Within MACE-MPA-0+D3(BJ) (machine-learned potential), Rb2PtCl4 (P4/mmm) (ε_[110] = +1%, uniaxial) is found to have an E_strain of 0.168 meV per atom and a σ_uniaxial (tensile > 0) of 0.168 GPa. CoAl3 (Pm-3m) (+3% strain along [111], no Poisson relaxation) was studied in PBE, where its calculated E_g equals 0.00 eV. Within PBE, KHgCl3 (Pm-3m) (at 0.5 gigapascals) is found to have a DOS near E_F (about ±0.2 eV) of 0.077 states/eV per atom. Within r2SCAN, a two-dimensional crystal of NbOTe is found to have a calculated E_g of 0.00 eV. Hf2SnSiO8 (I-4m2) (biaxial ε_∥ = +1%, (001) plane) was studied in PBEsol, where its E_strain equals 2.471 meV per atom and its average in-plane stress (σ_xx + σ_yy)/2 (tensile > 0) equals 3.396 GPa. In experiments on FeB (Pnma), a = 5.501, b = 2.948, c = 4.06 Å (powder X-ray diffraction, on the paper's own axes) and the density is 6.75 g/cm³. Within PBE, B27 FeB is found to have a lattice parameter a of 5.413 angstrom, a lattice parameter b of 2.945 angstrom, a c lattice constant of 3.995 angstrom, a crystal density of 6.951 g cm⁻³ and a nearest-neighbor distance averaged over all atoms of 1.965 angstrom. Pt3NiGeSi3 (Pm) (biaxial ε_∥ = -0.8%, (001) plane) was studied in PBE, where its lattice parameter a equals 5.500 angstrom, its lattice parameter b equals 3.563 angstrom, its c lattice constant equals 6.090 angstrom, its crystal density equals 11.14 g cm⁻³, its nearest-neighbor distance averaged over all atoms equals 2.395 angstrom and its minimum first-shell distance around Pt equals 2.359 angstrom. Within MACE-MPA-0 (machine-learned potential), TiZr2Ta5Si4 (Cmm2) (remark: without LO-TO splitting) is found to have a highest optical phonon frequency at Γ of 336 cm⁻¹. Measurements on NbS2 (3-layer polytype, R3m) find a highest zone-centre phonon of 450 cm⁻¹ (Raman spectroscopy). NbS2 (P63/mmc) was studied in GFN1-xTB (tight binding) (remark: without LO-TO splitting), where its highest optical phonon frequency at Γ equals 352 cm⁻¹. Ta2VNbO10 (Amm2) was studied in PBE, where its V/N equals 16.8 A^3/atom. Within WC, a two-dimensional crystal of PbSeO3 (+3% in-plane biaxial strain) is found to have a hole eff. mass (directional harmonic avg.) of 2.619 m_0. In experiments on V2O3 (R-3c), the volume is 9.86 Å³/atom (diffraction). Within PBEsol, karelianite (V2O3) is found to have a V/N of 9.4 A^3/atom. Be2ZnCdO4 (Pm) was studied in PBE, where its m_e* equals 0.31 m_0. Within LDA, VSn2S3Se3 (P3m1) (remark: doubtful: it includes the strain energy of another functional's geometry) is found to have a formation enthalpy of -0.49 eV/atom. W2SSe3 (P3m1) (-1.5% uniaxial strain along [1-100]) was studied in LDA (remark: doubtful), where its m_e* equals 0.43 m_0. Within PET-OMat-S (machine-learned potential), HgZnAl6 (P4/mmm) (remark: without LO-TO splitting) is found to have a highest optical phonon frequency at Γ of 265 cm⁻¹. Within MACE-MPA-0 (machine-learned potential), ScZnAlO4 (R3m) is found to have a formation enthalpy of -2.62 eV/atom. Within MACE-MPA-0 (machine-learned potential), ScIn4GaN6 (C2/m) (biaxial ε_∥ = -1.6%, (001) plane) is found to have an E_strain of 5.724 meV per atom and an average in-plane stress (σ_xx + σ_yy)/2 (tensile > 0) of -4.766 GPa. Pb2InTaO6 (P4/mmm) was studied in MACE-MPA-0 (machine-learned potential), where its V/N equals 14.3 A^3/atom. Sr3Ir2S7 (C2/m) was studied in PBE, where its DOS near E_F (about ±0.4 eV) equals 0.492 states/eV per atom. Within PET-OMAD-S (machine-learned potential), Sc2YN3 (Immm) is found to have a V/N of 12.2 A^3/atom. BaPbTi2O6 (P4/mmm) ((110) in-plane biaxial strain of +2%, no out-of-plane cell relaxation) was studied in PBE, where its E_strain equals 11.90 meV per atom and its average in-plane stress (σ_xx + σ_yy)/2 (tensile > 0) equals 7.286 GPa. Experimentally, Rb2Te (phase not stated) has a band gap of 3.3 eV. α-Rb2Te (Pnma) was studied in PBEsol, where its calculated E_g equals 1.74 eV. Within PBE, NaLaRu2O6 (Amm2) (+3% biaxial strain in the (001) plane) is found to have a lattice parameter a of 7.627 angstrom, a lattice parameter b of 3.328 angstrom, a c lattice constant of 9.706 angstrom, a crystal density of 6.201 g cm⁻³, a nearest-neighbor distance averaged over all atoms of 2.110 angstrom and a minimum first-shell distance around O of 1.893 angstrom. LiInIr4O8 (F-43m) (biaxial ε_∥ = -2%, (001) plane) was studied in PET-MAD-S 1.6 (machine-learned potential), where its V/N equals 11.8 A^3/atom. Within SevenNet-0 (machine-learned potential), TaTi2C2Si (P-6m2) (remark: without LO-TO splitting) is found to have a highest optical phonon frequency at Γ of 649 cm⁻¹. HfZrO4 (I-4m2) (under +3% shear between [110] and [001]) was studied in HSE06+D3(BJ)-ATM, where its calculated direct band gap equals 5.945 eV. Within PBE+D4, NaAuCl2 (Amm2) is found to have a DOS near E_F (about ±0.2 eV) of 0.085 states/eV per atom. Experimentally, GaN (P63mc) has a volume of 11.52 Å³/atom (diffraction). GaN (Fmm2) was studied in rev-vdW-DF2, where its V/N equals 13.8 A^3/atom. BaHfO2S (P4/mmm) (at 3 gigapascals) was studied in LDA, where its Hill-averaged shear modulus G_H equals 84.34 GPa, its Hill-averaged Young's modulus equals 212.6 GPa, its C11 equals 323.6 GPa, its C12 equals 136.8 GPa and its C13 equals 40.86 GPa. Sr3V2ReO9 (C2) was studied in PBE+U, where its V/N equals 12.6 A^3/atom. Within PBEsol, Ba2Fe4P3Br3 (Amm2) (ε_[100] = -1.5%, uniaxial) is found to have a DOS near E_F (about ±0.4 eV) of 0.655 states/eV per atom, a spin polarisation near the Fermi level of -27.29 %, a maximum site-projected spin moment of 2.319 μ_B, an E_strain of 0.888 meV per atom and a σ_uniaxial (tensile > 0) of -0.793 GPa.